Simulation summary

Mo<sub>3</sub>S<sub>6</sub>Se<sub>2</sub>W (space group #187) was studied in r²SCAN+rVV10 (remark: without LO-TO splitting), where its highest phonon wavenumber at q = 0 (without LO–TO splitting) equals 467 cm-1.
Within DFT (r2SCAN), CoGeLi<sub>2</sub>S<sub>4</sub> (space group #7) (remark: without LO-TO splitting) is found to have a highest phonon wavenumber at q = 0 (without LO–TO splitting) of 398 cm-1.
MgAl4O7 (space group C2/c) was studied in DFT (r2SCAN) (remark: without LO-TO splitting), where its highest phonon wavenumber at q = 0 (without LO–TO splitting) equals 924 cm-1.
FeO<sub>6</sub>Pd<sub>2</sub> (space group #162) was studied in r²SCAN+rVV10 (remark: without LO-TO splitting), where its highest phonon wavenumber at q = 0 (without LO–TO splitting) equals 591 cm-1.
liberite (BeLi<sub>2</sub>O<sub>4</sub>Si) was studied in DFT (r2SCAN) (remark: without LO-TO splitting), where its highest phonon wavenumber at q = 0 (without LO–TO splitting) equals 983 cm-1.
Within DFT (r2SCAN), SrGe(AsO4)2 (space group C2/m) (remark: has imaginary modes; without LO-TO splitting) is found to have a highest phonon wavenumber at q = 0 (without LO–TO splitting) of 939 cm-1.
YAg(SO4)2 (space group P21/m) was studied in DFT (r2SCAN) (remark: without LO-TO splitting), where its highest phonon wavenumber at q = 0 (without LO–TO splitting) equals 1262 cm-1.
Ga<sub>5</sub>La<sub>3</sub>O<sub>14</sub>Pt (space group #150) was studied in DFT (r2SCAN) (remark: has imaginary modes; without LO-TO splitting), where its highest phonon wavenumber at q = 0 (without LO–TO splitting) equals 763 cm-1.
Measurements on F2Pb (Fm-3m) find a highest zone-centre phonon of 257 cm⁻¹ (300 K, Raman scattering). β-F<sub>2</sub>Pb was studied in DFT (r2SCAN) (remark: without LO-TO splitting), where its highest phonon wavenumber at q = 0 (without LO–TO splitting) equals 250 cm-1.
Within DFT (r2SCAN), Cr<sub>4</sub>CuMnSe<sub>8</sub> (space group #216) (remark: without LO-TO splitting) is found to have a highest phonon wavenumber at q = 0 (without LO–TO splitting) of 275 cm-1.
In the lab, MoO3 (α, orthorhombic, Pnma) shows a highest zone-centre phonon of 995 cm⁻¹ (powder, Raman-active modes only, Raman scattering). Within DFT (r2SCAN), beta′-MoO<sub>3</sub> (remark: without LO-TO splitting) is found to have a highest phonon wavenumber at q = 0 (without LO–TO splitting) of 1029 cm-1.
Within r²SCAN+rVV10, InTe<sub>3</sub>YZn (space group #62) (remark: without LO-TO splitting) is found to have a highest phonon wavenumber at q = 0 (without LO–TO splitting) of 206 cm-1.
CaZn<sub>2</sub> (space group #194) was studied in DFT (r2SCAN) (remark: without LO-TO splitting), where its highest phonon wavenumber at q = 0 (without LO–TO splitting) equals 211 cm-1.
B<sub>2</sub>CaO<sub>6</sub>V (space group #2) was studied in r²SCAN+U (remark: without LO-TO splitting), where its highest phonon wavenumber at q = 0 (without LO–TO splitting) equals 1250 cm-1.
S<sub>3</sub>Sc<sub>2</sub> (space group #70) was studied in DFT (r2SCAN) (remark: without LO-TO splitting), where its highest phonon wavenumber at q = 0 (without LO–TO splitting) equals 376 cm-1.
B<sub>2</sub>NbO<sub>6</sub>Tl (space group #33) was studied in DFT (r2SCAN) (remark: without LO-TO splitting), where its highest phonon wavenumber at q = 0 (without LO–TO splitting) equals 1497 cm-1.